DFT results

formula  symmetry  system  functional  volume [Å³/atom]  lab value
cubic CsI3Sn  -  -  DFT-PBEsol  46.7  CsI3Sn (Pnma): volume 43.59 Å³/atom (300 K, diffraction)
In6AlAs3Sb4  Cm  at 0.5 GPa  DFT-PBEsol  30.7  -
ReSSe  P-6m2  -  DFT (LDA)  17.4  -
InMg5  P-62m  +0.75% uniaxial strain along [0001]  DFT (LDA)  22.3  -